First-principles data

r2SCANh run on Sm₄GaSbS₉ (space group Aea2) finished: lattice parameter a = 13.681 Å, lattice constant b = 14.076 Å, cell parameter along the c axis = 14.322 Å [experiment: a = 13.64, b = 13.983, c = 14.166 Å (293 K, diffraction, on the paper's own axes)]